Computed values

crystal; space group; case; theory; result; lab value
K2Bi3Sc2TiOs3O18; P3; -; DFT-HSE06; formation energy -1.76 eV/atom; -
ordered CsGe0.5Si0.5; C2/c; -; DFT-r2SCAN; crystallographic density Dx 3.78 g/cm³; -
Co1 Fe3 Si4 Y2; P4/nmm; -; DFT-r2SCAN; formation energy -0.62 eV/atom; -
Ag1 Mo1 Rb1 S4; I-4; -; AFQMC on cohesion (with the RPA's size correction); "E_coh (AFQMC) 3.87 eV/atom; correlation share of E_coh 63 %"; -
AgV2O5; Pnma; -; r2SCAN+U; atomic volume 13.4 Å³/atom; -
B1 Pd1 Sc1; Fmmm; -; DFT-r2SCAN; atomic volume 13.3 Å³/atom; -
Bi1 F1 Ni1 O2; Cc; -; DFT-HSE06; mean altermagnetic spin-splitting energy calculated with the HSE06 hybrid functional 0.059 eV; -
Cu2AuGe; Cmmm; -; DFT-r2SCAN; "crystallographic density Dx 10.54 g/cm³; energy relative to competing phases 32 meV per atom; cohesive energy per atom 3.78 eV/atom; density of states at the Fermi level 0.24 per eV per atom"; -
Cr1 P4 Zn3; P-1; -; r2SCAN+rVV10; "largest local moment 2.61 Bohr magnetons; Js 0.00 T; magnitude of the spin polarisation P at the Fermi energy 0.00 %; magnetic energy difference ΔE = E_other − EFM (lowest-energy other order) -77 meV per magnetic atom"; -
Gd1 Mo5 O8; P21/c; -; r2SCAN+U; bulk elastic modulus 114 GPa; -
Cr1 Ga4 Ge1; P4/mmm; -; DFT-r2SCAN; "crystallographic density Dx 5.91 g/cm³; energy relative to competing phases 300 meV per atom; cohesive energy per atom 2.91 eV/atom; density of states at the Fermi level 0.41 per eV per atom"; -
lithium oxide; Fm-3m; -; DFT-r2SCAN; formation energy -1.98 eV/atom; formation enthalpy = -597.9 kJ/mol (cubic, 298.15 K)
germanium selenide; Pmn21; -; optB86b-vdW; atomic volume 22.7 Å³/atom; GeSe (Pnma): volume = 22.91 Å³/atom (diffraction)
Ag2 O4 Zn3; P-3m1; -; DFT-r2SCAN; calculated band-gap energy 0.00 eV; -
orthorhombic CaNbO3; -; double counting: following, bands: pbesol, kelvin: 600; PBEsol+DMFT at 600 K, paramagnetic; "band gap of the paramagnetic state from DMFT 0.0 eV; effective mass enhancement from dynamical mean-field theory 1.40; DMFT-calculated electronic heat capacity coefficient per f.u. 7.5 mJ/(mol K²); maximum single-axis long-lived local moment of the paramagnetic phase from DMFT 0.30 Bohr magnetons; max. local √⟨m_z²⟩ (DMFT) 1.50 Bohr magnetons"; -
Co1 La12 Ni1 Sb10 Te2; Pmm2; -; DFT-r2SCAN; formation energy -1.43 eV/atom; -